Na3Cu(CO3)(PO4) (P21/m): calculated and measured properties

Volume. Calculations give 11.44 Å³/atom with r2SCAN meta-GGA and 11.43 Å³/atom with r²SCAN+U. In the lab it is 11.52 Å³/atom (300 K, diffraction).